DFT results

- LaGdSb4 (space group Cmc21): r2SCAN theoretical bandgap energy 0.0 eV
- tetragonal iron tetrapolyvanadate (space group P-4, tetragonal): r²SCAN+U mean atomic volume 22 Å3/atom; vs experiment: Fe2V4O13 (P21/c): volume 14.63 Å³/atom (153 K, diffraction)